Task: estimate the Vashishta (force field) result for beta-tridymite silicon(IV) oxide (P6$_3$/mmc, #194) (pressurized to 4 GPa).
Answer: average volume per atom 16 Å³/atom
Experimentally, SiO2 (P63/mmc) at ambient pressure has a volume of 15.23 Å³/atom (diffraction).

Q: What does PET-MAD-S 1.6 (machine-learned potential) give for C49 titanium disilicide (Cmcm, #63) ((010) in-plane biaxial strain of +1%)?
A: The average volume per atom is 14 Å³/atom.
In the lab, unstrained TiSi2 (Fddd) shows a volume of 14.14 Å³/atom (diffraction).

Task: estimate the PBE result for VSiCSn (P3m1, #156).
Answer: average volume per atom 18 Å³/atom

Q: What does PBEsol give for CoNi$_3$Al$_4$ (P4/mmm, #123) ((001) in-plane biaxial strain of +0.75%)?
A: The average volume per atom is 12 Å³/atom.

Q: What does MACE-MPA-0 (machine-learned potential) give for Co$_3$Al (Pmmn, #59)?
A: The average volume per atom is 11 Å³/atom.

Task: estimate the PBEsol result for MnP-type IrSi (Pnma).
Answer: average volume per atom 14 Å³/atom
When IrSi (Pnma) is measured, the volume is 13.99 Å³/atom (diffraction).

Task: estimate the SevenNet-l3i5 (machine-learned potential) result for TiMoSi2 (Pmm2) (remark: doubtful: it relaxed to a cell whose proportions differ from the given one's by over 8%).
Answer: average volume per atom 15 Å³/atom

Q: What does PET-MAD-S 1.6+D3(BJ) (machine-learned potential) give for Cd$_2$ZnCl$_6$ (P$\bar{3}$m1, #164) (+4.5% uniaxial deformation along [11$\bar{2}$0])?
A: The average volume per atom is 24 Å³/atom.